We ran r²SCAN on Fe$_4$YMg [F$\bar{4}$3m, cubic] (remark: without LO-TO splitting) and found that its top zone-centre optical mode is 240 cm-1.

We ran r²SCAN on GaRbH$_4$ [F$\bar{4}$3m, cubic] (+1% (111) biaxial strain) (remark: without LO-TO splitting) and found that its top zone-centre optical mode is 1867 cm-1.

When Zr4InGa [C2/m] is calculated with r²SCAN (remark: without LO-TO splitting), the top zone-centre optical mode is 210 cm-1.

When SnGe$_2$SiTe$_8$ [P$\bar{4}$, tetragonal] is calculated with r2SCAN+D3(BJ)-ATM (remark: without LO-TO splitting), the top zone-centre optical mode is 369 cm-1.

We ran PBEsol on CuNa$_2$SbS$_4$ [I$\bar{4}$2m, tetragonal] (remark: without LO-TO splitting) and found that its top zone-centre optical mode is 338 cm-1.

We ran rVV10 on Cd2Al2S2Se3 [P-3m1] (remark: without LO-TO splitting) and found that its top zone-centre optical mode is 534 cm-1.

We ran PBEsol on Co2MnNiB2 [Fmm2] (remark: without LO-TO splitting) and found that its top zone-centre optical mode is 562 cm-1.

When AuCuGa2Se4 [I-4] is calculated with PBEsol (remark: without LO-TO splitting), the top zone-centre optical mode is 246 cm-1.

We ran r2SCAN+D3(BJ) on PbBrI [R$\bar{3}$m, rhombohedral] (+2% (0001) biaxial strain, out-of-plane dimension fixed) (remark: without LO-TO splitting) and found that its top zone-centre optical mode is 127 cm-1.

We ran PBEsol on V$_2$MoC$_2$ [R$\bar{3}$m, rhombohedral] (remark: without LO-TO splitting) and found that its top zone-centre optical mode is 650 cm-1.

When HgNa$_3$F$_6$ [R3, rhombohedral] is calculated with r²SCAN (remark: without LO-TO splitting), the top zone-centre optical mode is 409 cm-1.

When Rh$_3$Nb$_2$Ti [P4/mmm, tetragonal] is calculated with PBEsol (remark: without LO-TO splitting), the top zone-centre optical mode is 283 cm-1.

We ran PBEsol on NaCl-type CrC (+1.6% (110) biaxial strain) (remark: without LO-TO splitting) and found that its top zone-centre optical mode is 496 cm-1.

When PoGa$_2$Se$_4$ [I4/m, tetragonal] is calculated with r2SCAN+D3(BJ) (remark: without LO-TO splitting), the top zone-centre optical mode is 290 cm-1.

When A15 SnNb$_3$ [Pm$\bar{3}$n, cubic] (+2% [111] uniaxial strain, lateral dimensions fixed) is calculated with MACE-MPA-0 (machine-learned potential) (remark: without LO-TO splitting), the top zone-centre optical mode is 137 cm-1.

We ran optB86b-vdW on CuV$_3$N [Pm$\bar{3}$m, cubic] (remark: without LO-TO splitting) and found that its top zone-centre optical mode is 770 cm-1.

When Hg$_5$ZnS$_2$Te$_4$ [P3m1, trigonal] is calculated with Stillinger-Weber (force field) (remark: without LO-TO splitting), the top zone-centre optical mode is 326 cm-1.

We ran HSE06 on L21 AlCu$_2$Ti (-1.5% uniaxial strain parallel to [110]) (remark: without LO-TO splitting) and found that its top zone-centre optical mode is 303 cm-1.

We ran r2SCAN+D3(BJ) on pyrochlore Lu2Hf2O7 [Fd-3m] (remark: without LO-TO splitting) and found that its top zone-centre optical mode is 817 cm-1.

We ran PBEsol on LiGaSeS [I212121] (+1.5% biaxial strain in the (001) plane) (remark: without LO-TO splitting) and found that its top zone-centre optical mode is 355 cm-1.

When ZnPbSSe [P6$_3$mc, hexagonal] (pressurized to 1 GPa) is calculated with rVV10 (remark: without LO-TO splitting), the top zone-centre optical mode is 241 cm-1.

When CoPdNi4 [F-43m] is calculated with MACE-MPA-0 (machine-learned potential) (remark: without LO-TO splitting), the top zone-centre optical mode is 389 cm-1.

We ran MACE-MPA-0 (machine-learned potential) on TaP [I4$_1$md, tetragonal] (-0.8% (001) biaxial strain) (remark: without LO-TO splitting) and found that its top zone-centre optical mode is 340 cm-1. Experiment gives unstrained TaP (I41md) a highest zone-centre phonon of 411 cm⁻¹ (single crystal, Raman at room temperature).

We ran r²SCAN on Ir2Rh2Cu [Cm] (remark: without LO-TO splitting) and found that its top zone-centre optical mode is 223 cm-1.

We ran PBEsol on Be2PAt [I-42d] (remark: without LO-TO splitting) and found that its top zone-centre optical mode is 675 cm-1.

When ScLuSi [I4/mmm, tetragonal] is calculated with PBEsol (remark: without LO-TO splitting), the top zone-centre optical mode is 295 cm-1.

When ordered AlP$_{0.5}$Sb$_{0.5}$ [R3m, rhombohedral] (+1.5% uniaxial strain parallel to [0001]) is calculated with HSE06 (remark: without LO-TO splitting), the top zone-centre optical mode is 431 cm-1.

When PdPtSi [F$\bar{4}$3m, cubic] is calculated with HSE06 (remark: without LO-TO splitting), the top zone-centre optical mode is 320 cm-1.

When Mg6InSn [P4/mmm] is calculated with HSE03 (remark: without LO-TO splitting), the top zone-centre optical mode is 238 cm-1.

When chalcopyrite SnMgAs$_2$ is calculated with PBEsol (remark: without LO-TO splitting), the top zone-centre optical mode is 283 cm-1.

When ZnHg$_3$MgTe$_5$ [R3m, rhombohedral] (+2.4% uniaxial strain parallel to [11$\bar{2}$0]) is calculated with r²SCAN (remark: doubtful: differences from other cells or methods may come from unequal k-meshes, smearings or other settings; without LO-TO splitting), the top zone-centre optical mode is 259 cm-1.

When ZnNiSc$_2$ [Amm2, orthorhombic] is calculated with PBEsol (remark: without LO-TO splitting), the top zone-centre optical mode is 261 cm-1.